formula  space group  system  functional  result  experimental value
rhombohedral Au6Ho  R-3, #148  -  vdW-DF3-opt2  mean atomic volume 18.4 Å³ per atom  -
tetragonal CrSi2 (chromium disilicide)  I4/mmm, #139  -  PBE  E_form -0.37 eV/atom  CrSi2 (P6222): formation enthalpy = -23.1 kcal/mol (298 K)
trigonal LiKGeF6  P312, #149  -  HSEsol  E_form -2.91 eV/atom  -
TlSrF3  R3c  -  r2SCAN+rVV10  mass density 5.97 g/cm^3; cohesive energy per atom 4.62 eV/atom  -
cubic RbCsTe  F-43m, #216  -  r2SCAN  E_form -1.21 eV/atom  -
orthorhombic Mn2BaO4  Pbcm, #57  -  r2SCAN+U+rVV10  largest atomic magnetic moment 3.30 μ_B; μ_0M_s 0.25 T; FM stabilisation energy against the most favourable competing order -42 meV per magnetic atom  -
hexagonal LiCrO2 (lithium chromium oxide)  P63mc, #186  -  r2SCAN+rVV10  largest atomic magnetic moment 2.35 μ_B; μ_0M_s 0.00 T; FM stabilisation energy against the most favourable competing order -91 meV per magnetic atom  LiCrO2 (R-3m): ordered moment = 2.68 μB (for Cr, give or take 0.13)
Ba9Sr11O20  P4/mmm  start: r²SCAN  G0W0 from r2SCAN  minimum over k of E_c(k) − E_v(k) in r2SCAN-based G0W0 3.67 eV; ΔE_g (direct minus fundamental, G0W0 from r²SCAN) 0.00 eV  -
monoclinic Ag4Li2O3  C2/m, #12  -  r2SCAN  mass density 6.82 g/cm^3; ΔE vs. competing phases 27 meV atom⁻¹; cohesive energy per atom 3.36 eV/atom  -
Tl3PbF5  P4/nmm  -  r2SCAN  electronic contribution to the dielectric constant from r2SCAN 4.17  -
orthorhombic BaFeO3H  Ima2, #46  -  r2SCAN+rVV10  magnetic moment per atom 0.00 μ_B/atom  -
monoclinic VMnO3  Cc, #9  double counting: following, kelvin: 600  PBEsol+DMFT at 600 K  proportion of states on the magnetic ions at that gap's poorer edge 82 %  -